Computed values

According to MACE-MPA-0 (machine-learned potential), PdSn₄ intermetallic (space group Ccce) has a formation energy of -0.24 eV/atom. When it is measured, the formation enthalpy is -135 kJ/mol. According to SevenNet-0 (machine-learned potential), InGa₃N₄ (indium gallium nitride) (space group Amm2) has a formation energy of -0.31 eV/atom.